First-principles data

Calculations on ferroelectric LiTaO3 (R3c) (+0.8% uniaxial strain along [0001]) with DFT-PBE yield a calculated VBM–CBM gap of 3.8 eV. In the lab, unstrained LiTaO3 (R3c) shows a band gap of 4.53 eV (powder, diffuse reflectance).
Calculations on Ru4 Si3 Sn1 (R3) with MACE-MPA-0 (machine-learned potential) yield a K_0 of 163 GPa.
Calculations on 2H delafossite copper(I) gallium oxide (biaxial ε_∥ = +3%, (0001) plane) with DFT-PBEsol yield a volume of 11 Å^3/atom. When unstrained CuGaO2 (R-3m) is measured, the volume is 11.32 Å³/atom (diffraction).
With DFT (LDA), we obtain for cubic PbTiO3 (Pm-3m) (at 8 GPa) an electron effective mass m* of 0.63 m₀.